Simulation summary

DFT-r2SCAN gives Sr4SnS5 (I4/mmm, no. 139) an average electron effective mass of 0.21 m₀.
DFT-r2SCAN gives Na2MgSiO4 (Pna21, no. 33) a D_calc of 2.67 g/cm3, a formation energy with respect to competing phases of -7 meV/atom and a cohesive energy Ec of 5.15 eV/atom.
DFT-r2SCAN gives NaSbTe2 (Fd-3m, no. 227) a heat of formation of -0.53 eV/atom.
DFT-r2SCAN predicts that Pb3Zn17S17 (P3m1, no. 156) has a cell volume per atom of 20.9 Å³ per atom.
r2SCAN+rVV10 predicts that Cu2ZnGeO4 (Pmn21) has a heat of formation of -1.20 eV/atom.
DFT-HSE06 gives Rb2TeSe2 (Cmc21, no. 36) a calculated electronic band gap of 1.47 eV.
r2SCAN+rVV10 gives Hg3Al2S2Br4 (P-1, no. 2) a heat of formation of -0.88 eV/atom.
DFT-PBE gives TiV3Mn4As4 (P-43m, no. 215) a heat of formation of -0.23 eV/atom.
r2SCAN+rVV10 predicts that BaAlSiH (P3m1) has an electric field gradient Vzz at the Al site of 1.29 10²¹ V/m², a ηQ(Al) of 0.00, a ²⁷Al NQR frequency (±3/2 ↔ ±5/2) of 1.37 MHz and a CQ(²⁷Al) of 4.56 MHz.
DFT-PBE predicts that LiSnSb (F-43m) (wavelength: 300, thickness: 10) has a solar absorptance of a flat surface of 10 %, a T_vis (10 nm film) of 28 % and a spectral width of the hyperbolic region of 0.00 eV.
vdW-DF-cx predicts that orthorhombic silicon disulfide has a cell volume per atom of 24.3 Å³ per atom. In experiments on it, the volume is 24.65 Å³/atom (diffraction).
DFT-HSE06 predicts that ZnWN2 (P63/mmc, no. 194) has a cell volume per atom of 9.8 Å³ per atom.